compound & space group & case & method & remark & result & observed \\
\hline
Ba2CaWO6 & I4/m & - & vdW-DF & - & volume 15.7 Å^3/atom & volume = 14.81 Å³/atom (diffraction) \\
Zr2SSe3 & P3m1 & - & PBE+D3(BJ) & - & E_form -1.42 eV per atom & - \\
trigonal lanthanum lutetium oxide & P3m1 & +1.6% biaxial strain parallel to (0001) & GGA-PBEsol & doubtful & E_strained − E_unstrained 5.792 meV/atom & - \\
W2Se3Te & - & sheet, +1.6% biaxial strain in its plane & RPBE & - & conduction-band effective mass 0.33 m_0 & - \\
orthorhombic indium monosulfide & - & Pnnm starting model & HSE & - & calculated direct gap E_g,dir 2.343 eV & smallest direct gap = 2.58 eV (orthorhombic, single crystal, 10 K, optical absorption) \\
rhombohedral MnMg4O5 & R-3m & - & PBEsol+U & - & conduction-band effective mass 0.34 m_0 & - \\
orthorhombic GaIn2P2As & Imm2 & - & GGA-PBEsol & - & aggregate shear-wave velocity V_S 2.681 km s⁻¹; θ_D^el 306.5 K & - \\
monoclinic ordered SnS0.8Se0.2 & C2/m & - & SevenNet-l3i5 (machine-learned potential) & - & E_form -0.41 eV per atom & - \\
CuAu-ordered Ga0.5Al0.5N & P-4m2 & [001] axis strained by +3%, remaining dimensions unchanged & GGA-PBE & - & E_strained − E_unstrained 7.988 meV/atom; uniaxial stress σ (positive in tension) 7.747 GPa & - \\
CuPt-ordered InGaP2 & R3m & - & GFN1-xTB (tight binding) & - & wavenumber of the lowest-lying optical phonon at the Brillouin zone centre (negative if imaginary) 53.82 cm^-1 & - \\
tetragonal Al2GaTlSb4 & P-4m2 & - & GGA-PBE & without LO-TO splitting & highest Γ-point phonon frequency 307 cm^-1 & - \\
Sr3HfTi2O9 & P4/mmm & +2.4% uniaxial strain along [001] & r²SCAN & - & calculated electronic band gap 2.13 eV & - \\